Ba2Pt8As (Cm), K substituting for Ba, 1 in 6
functional: HSE
density of states N(E) averaged over approximately E_F ± 0.4 eV: 0.359 states/eV per atom

VSe2 (Cmce), sheet, 2 layers
functional: rVV10
total magnetic moment per atom: 0.32 Bohr magnetons per atom

InGaSe3 (C2/m), neutral Ga-on-In antisite, 30-atom cell
functional: RS-DDH
calculated maximum gap around the Fermi energy: 1.479 eV
calculated HOMO-LUMO energy gap ΔE_HL: 1.479 eV

chalcopyrite CuTlS₂ (I-42d)
functional: r²SCAN
lattice parameter a: 5.627 Å
c: 11.26 Å
lab value: a = 5.591, c = 11.193 Å (diffraction)

K₃ZnF₆ (I4/m), Cs_K (8-fold site), substituted fraction x = 1/9
functional: HSE
density of states N(E) averaged over approximately E_F ± 0.4 eV: 0.465 states/eV per atom

Ga₈Se₃S₅ (P1), Cl_Se (site 1 of 3), substituted fraction x = 1/6
functional: HSE06+D3(BJ)
remark: doubtful
calculated HOMO-LUMO energy gap ΔE_HL: 0.000 eV
net spin magnetic moment per cell: 0.500 Bohr magnetons
largest single-site spin moment (m_max): 0.053 Bohr magnetons

Ta3W2Mo3 (Immm), (100) surface, 8.0 Å film
functional: BEEF-vdW
remark: doubtful: it includes the strain energy of another functional's geometry
surface energy per unit area: 3.58 J/m²

AgSbSe3 (C2/m), (100) surface, 6.8 Å film
functional: GGA-PBEsol
density of states N(E) averaged over approximately E_F ± 0.2 eV: 0.381 states/eV per atom

Mg₃Cd₃S₅Te (Cm), As_S (site 3 of 5), substituted fraction x = 1/15
functional: LDA
remark: doubtful
net spin magnetic moment per cell: 0.914 Bohr magnetons

Cd₄S₃Se (C2/m), (010) slab, 5.8 Å thick film
functional: r²SCAN
calculated energy gap: 0.00 eV

Ba8Au5Ag (I-4), neutral Ba vacancy (next to 1 Ag and 2 Au), 28-atom cell
functional: GGA-PBEsol
density of states N(E) averaged over approximately E_F ± 0.4 eV: 0.736 states/eV per atom

W2SnS4Se2 (Cm), sheet, 1 layer
functional: PET-MAD-S 1.6+D3(BJ) (machine-learned potential)
heat of formation: -0.49 eV atom⁻¹